Computed values

PBE+SOC run on HgSO4 [F-43m], at 2 GPa finished: electron band mass = 0.49 m_0
TPSS run on CsGaOSe [Pmm2] finished: N(E) within ~0.2 eV of EF = 0.170 states/eV per atom, average Fermi velocity = 3.325 10⁵ m/s
LDA run on BaCaZr2O6 [P4/mmm] finished: calculated min. direct gap = 3.423 eV
PBEsol run on Ta3NbO10 [Amm2], -1.2% biaxial strain in the (001) plane (remark: doubtful) finished: hole eff. mass (directional harmonic avg.) = 6.509 m_0
PBE run on Pd5CdAs [P4/mmm], -1.5% uniaxial strain along [001] finished: N(E) within ~0.2 eV of EF = 0.364 states/eV per atom, total energy per atom referenced to zero strain = 1.232 meV per atom, applied uniaxial stress (σ > 0 for tension) = -1.755 GPa
PBE run on CdHgSTe [P3m1], -0.8% biaxial strain in the (0001) plane finished: calculated band gap = 0.00 eV
r²SCAN+rVV10 run on HfGeTi2O8 [Pmm2], -2% biaxial strain in the (001) plane finished: volume per atom = 10.8 Å³/atom
GW (G₀W₀@PBE) run on SnS2 [Fd-3m] finished: calculated band gap = 1.82 eV [expt.: SnS2 (P-3m1): optical gap 2.29 eV (300 K, piezoreflectance)]
GW (G₀W₀@PBE) run on HfSnO4 [Cmmm], +1% uniaxial strain along [001] finished: calculated band gap = 3.66 eV
PBEsol run on RuNi3CuAl5 [P4mm], +2.4% shear strain between [100] and [001] finished: N(E) within ~0.2 eV of EF = 0.328 states/eV per atom, total energy per atom referenced to zero strain = 2.392 meV per atom, shear stress = 2.663 GPa
optB88-vdW run on SrSi2 [Pnma] finished: electron band mass = 0.35 m_0
PBE run on InAl3Sb2As2 [Amm2] finished: calculated band gap = 0.24 eV
PBEsol run on Al2PSb [R3m], at 8 GPa finished: cell length a = 3.968 Å, unit cell dimension c = 19.62 Å, crystal density = 3.849 g/cc, mean nearest-neighbor separation = 2.376 Å, shortest Sb–neighbor distance in the first coordination shell = 2.520 Å, longest Sb bond length in the first coordination shell = 2.569 Å
SCAN run on HfSi2 [P6/mmm] (remark: doubtful: it includes the strain energy of another functional's geometry) finished: heat of formation = -0.07 eV/atom
PBEsol run on K3Re2OBr10 [I4/mmm], -3% uniaxial strain along [001] finished: cell length a = 7.480 Å, unit cell dimension c = 17.15 Å, crystal density = 4.516 g/cc, mean nearest-neighbor separation = 2.563 Å, shortest O–neighbor distance in the first coordination shell = 1.832 Å, longest O bond length in the first coordination shell = 1.832 Å
WC run on CuGaS2 [Ama2] finished: volume per atom = 18.7 Å³/atom [expt.: CuGaS2 (I-42d): volume 18.72 Å³/atom (diffraction)]
r²SCAN run on Zn5Se3Te2 [Imm2], +2% uniaxial strain along [001], other dimensions held finished: calculated band gap = 1.22 eV
r²SCAN run on CsLiZnF4 [P4/mmm], at 8 GPa finished: cell length a = 3.910 Å, unit cell dimension c = 6.389 Å, crystal density = 4.780 g/cc, mean nearest-neighbor separation = 2.092 Å, shortest F–neighbor distance in the first coordination shell = 1.910 Å, longest F bond length in the first coordination shell = 1.955 Å
HSE06@PBE run on WMoSe4, isolated sheet finished: calculated min. direct gap = 2.002 eV
non-SCC DFTB (tight binding) run on SiO2 [P1], -1.2% biaxial strain in the (001) plane finished: total energy per atom referenced to zero strain = 0.804 meV per atom, mean in-plane normal stress in the tension-positive convention = -0.638 GPa
PBE run on Ta2WMo2 [I4mm] finished: volume per atom = 16.6 Å³/atom
PBE run on ScHf2TaO8 [I-4], +1% biaxial strain in the (001) plane finished: calculated min. direct gap = 3.920 eV
PBE run on MnCoNi6 [C2/m], -1% biaxial strain in the (001) plane finished: N(E) within ~0.2 eV of EF = 1.308 states/eV per atom, spin polarization near EF = -62.02 %, largest local spin magnetic moment μ_spin = 3.241 μ_B, total energy per atom referenced to zero strain = 2.112 meV per atom, mean in-plane normal stress in the tension-positive convention = -3.093 GPa
MACE-MPA-0 (machine-learned potential) run on Pb2BiTaO6 [P4/mmm] finished: volume per atom = 15.6 Å³/atom